{"compound": "Pb5Ge2Si3", "space_group": "Imm2", "system": "on the lattice of Sn5Ge2Si3", "method": "LDA", "density of states within about 0.2 eV of the Fermi energy [states/eV per atom]": 0.170}
{"compound": "CaSnCl4", "space_group": "C2/m", "method": "LDA", "remark": "doubtful", "directionally averaged hole effective mass (harmonic mean) [m0]": 1.072}
{"compound": "dhcp palladium", "system": "uniaxial strain ε = -0.8% along [11-20]", "method": "LAK", "volume per atom [Å3/atom]": 16.4, "expt.": "unstrained Pd (Fm-3m): volume = 14.75 Å³/atom (diffraction)"}
{"compound": "TiCu2", "space_group": "Fd-3m", "method": "r2SCAN", "ρ_calc [g/cm3]": 7.178, "average nearest-neighbour interatomic distance [Å]": 2.567, "unit-cell edge length a [Å]": 6.867, "shortest interatomic distance involving Cu [Å]": 2.428}
{"compound": "germanium oxide", "space_group": "Ima2", "system": "uniaxial strain ε = +1% along [100]", "method": "PET-OMat-S (machine-learned potential)", "volume per atom [Å3/atom]": 19.9, "expt.": "unstrained GeO2 (P42/mnm): volume = 9.21 Å³/atom (diffraction)"}
{"compound": "CdAl2GeN4", "space_group": "I-42m", "system": "same cell size and shape as ZnAl2GeN4", "method": "r2SCANh", "calculated direct band gap [eV]": 3.768}
{"compound": "InGaSTe2", "space_group": "Cc", "method": "PET-OMat-S (machine-learned potential)", "bulk elastic modulus [GPa]": 17}
{"compound": "KB3S5", "space_group": "P1", "system": "+1.2% uniaxial strain along [010]", "method": "HSE06", "frequency of the lowest Γ-point optical mode (negative values denote imaginary frequencies) [1/cm]": 62.76}
{"compound": "TaNbAsP", "space_group": "Cm", "method": "PET-MAD-S 1.6 (machine-learned potential)", "bulk elastic modulus [GPa]": 161}
{"compound": "Cs2KBr3", "space_group": "P-3m1", "method": "GW (G₀W₀@HSE06)", "calculated direct band gap [eV]": 7.111}
{"compound": "BaSrGa2Si2", "space_group": "P4mm", "method": "r2SCAN+SOC", "enthalpy of formation [eV per atom]": -0.30}
{"compound": "YIrNiP2", "space_group": "I-4m2", "method": "LDA", "density of states within about 0.2 eV of the Fermi energy [states/eV per atom]": 0.619}